| crystal | symmetry | case | functional | remark | result | experiment |
|---|---|---|---|---|---|---|
| Se4 Sn3 Sr1 | Pm-3m, cubic | - | PET-OMAD-S (machine-learned potential) | - | atomic volume 27.3 Å³/atom | - |
| ZnAgCu | P3m1 | - | SevenNet-l3i5 (machine-learned potential) | - | formation energy 0.00 eV/atom | - |
| Na4SSe | P4/mmm | - | PET-MAD-S 1.6 (machine-learned potential) | - | atomic volume 24.4 Å³/atom | - |
| Be1 Hg3 S2 Se2 | Fmm2, orthorhombic | -1% biaxial strain parallel to (001) | DFT (PBEsol) | - | strain energy per atom 0.912 meV atom⁻¹; mean in-plane stress σ$_∥$ (positive = tensile) -0.629 GPa | - |
| Hf2Se3S | P-3m1 | - | rVV10 | - | CBM effective mass 0.45 m₀ | - |
| Cu1 Pd2 Sn4 | R-3m, rhombohedral | strained +1.8% in shear between [0001] and [1-100] | DFT (PBEsol) | - | lowest zone-centre optic mode frequency (negative when imaginary) 51.95 cm⁻¹ | - |
| Au1 Fr1 Se1 | Cmcm, orthorhombic | - | HSE06 hybrid DFT | - | calculated minimum direct band gap 2.205 eV | - |
| MgIrGa | I4mm | +1% biaxial strain in the (001) plane | PET-OMat-S (machine-learned potential) | without LO-TO splitting | maximum zone-center phonon frequency (no LO-TO splitting) 306 cm⁻¹ | - |
| Cd2 La3 Zn1 | P4/mmm, tetragonal | - | DFT (PBEsol) | - | formation energy -0.30 eV/atom | - |
| LiScPtSi | F-43m | +1% biaxial strain in the (001) plane | HSE06 hybrid DFT | - | calculated energy band gap 1.58 eV | - |
| Ca2VO3 | Immm | +1.6% uniaxial strain along [010], other dimensions held | HISS | - | max. atomic spin moment m$_s$ 2.466 μ_B; strain energy per atom 2.642 meV atom⁻¹; σ (uniaxial, tension positive) 4.161 GPa | - |
| Pd1 Ta1 | P4/nmm, tetragonal | - | DFT (PBEsol) | - | atomic volume 16.1 Å³/atom | - |
| Al1 B1 Ga2 Sb4 | P-42m, tetragonal | - | TASK | - | CBM effective mass 0.18 m₀ | - |
| Cl2 Ga1 I1 | C2/m, monoclinic | - | r2SCAN+D3(BJ) | without LO-TO splitting | maximum zone-center phonon frequency (no LO-TO splitting) 415 cm⁻¹ | - |
| wurtzite CdSe | P6$_3$mc, hexagonal | uniaxial [11-20] strain of -0.75% | PET-MAD-S 1.6 (machine-learned potential) | doubtful | orientation-averaged phonon thermal conductivity at 300 K 7.260 W m⁻¹ K⁻¹; lattice contribution to the thermal conductivity normal to the c axis at 300 K 6.861 W m⁻¹ K⁻¹; lattice thermal conductivity in the c direction at 300 K 8.058 W m⁻¹ K⁻¹; mean phonon thermal conductivity κ$_{ph}$ at 300 K, excluding phonon-isotope scattering 7.430 W m⁻¹ K⁻¹ | unstrained CdSe (P63mc): thermal conductivity 9 W/(m K) (295 K); unstrained CdSe (hexagonal, P63mc): thermal conductivity 6.9 W/(m K) (single crystal, along c); unstrained CdSe (hexagonal, point group 6mm, P63mc): thermal conductivity 6.2 W/(m K) (single crystal, in the basal plane, 293 K) |
| In2 Pd1 | Fm-3m, cubic | - | DFT-LDA | - | incompressibility 101 GPa | - |
| F1 I1 O2 | Cc, monoclinic | +1% biaxial strain parallel to (010) | PBEsol+D3(BJ) | doubtful: this method may have relaxed the cell to another structure than the given one | atomic volume 14.3 Å³/atom | - |
| Ac2 Br2 S1 Se1 | P-4m2, tetragonal | under biaxial strain of +1.5% in the (001) plane, other dimensions fixed | DFT (PBEsol) | without LO-TO splitting | maximum zone-center phonon frequency (no LO-TO splitting) 204 cm⁻¹ | - |
| NaRbKAs | F-43m | - | WC | - | formation energy -0.18 eV/atom | - |
| Ir1 Sr2 Zn1 | Cm, monoclinic | - | DFT-LDA | - | electronic density of states near the Fermi level (within about 0.4 eV) 0.541 states/eV per atom | - |
| CuZnAs | P63mc | - | HSE06 hybrid DFT | - | VRH shear modulus G 31.52 GPa; Young's modulus (Voigt–Reuss–Hill average) 82.91 GPa; C$_{11}$ 155.8 GPa; C$_{12}$ 77.89 GPa; C$_{13}$ 33.76 GPa; C$_{33}$ 102.4 GPa | - |
| Cd5 Hg1 S4 Te2 | P1, triclinic | - | r2SCAN+SOC | - | formation energy -0.63 eV/atom | - |
| Cu2SiS3 | Imm2 | - | TM | doubtful: it includes the strain energy of another functional's geometry | formation energy -0.42 eV/atom | - |
| ordered InSb$_{0.5}$As$_{0.5}$ | P4/mmm, tetragonal | - | DFT-LDA | - | atomic volume 24.5 Å³/atom | - |
| Ba1 Pt1 Zn1 | Cmcm, orthorhombic | - | DFT (PBEsol) | - | electronic density of states near the Fermi level (within about 0.4 eV) 0.457 states/eV per atom | - |
| Al3 As2 Ga1 Sb2 | P3m1, trigonal | - | HSE06 hybrid DFT | - | calculated energy band gap 0.41 eV | - |
| Al1 Ga3 Mg2 O8 | R-3m, rhombohedral | - | N12-SX | - | calculated energy band gap 5.70 eV | - |
| As2 Hf1 Si2 Zr1 | P4mm, tetragonal | at the lattice parameters of HfZrGe$_2$As$_2$ | r2SCAN meta-GGA | - | mean NN distance 2.713 Å; mean distance d$_{avg}$ of the 8 nearest atoms from the Si site 2.732 Å | - |
| Si1 Ta1 Ti1 | P4/nmm, tetragonal | - | DFT (PBEsol) | doubtful: the cell is unstable against strain in DFT | C$_{11}$ 182.8 GPa; C$_{12}$ 222.0 GPa; C$_{13}$ 84.01 GPa; C$_{33}$ 360.5 GPa; C$_{44}$ 68.97 GPa | - |
| Al1 As4 In4 P1 | R3m, rhombohedral | uniaxial [11-20] strain of -3% | PBEsol0 | - | calculated minimum direct band gap 1.454 eV; strain energy per atom 7.084 meV atom⁻¹; σ (uniaxial, tension positive) -2.941 GPa | - |
| Sn1 Te1 | Pnma, orthorhombic | -3% biaxial strain parallel to (100) | r2SCAN+rVV10 | - | lowest zone-centre optic mode frequency (negative when imaginary) 20.07 cm⁻¹ | - |
| C4 Hf1 Nb1 Ta2 | Pmm2, orthorhombic | at the lattice parameters of HfTa$_2$VC$_4$ | r2SCAN meta-GGA | - | mean NN distance 2.206 Å; mean distance d$_{avg}$ of the 6 nearest atoms from the Nb site 2.233 Å | - |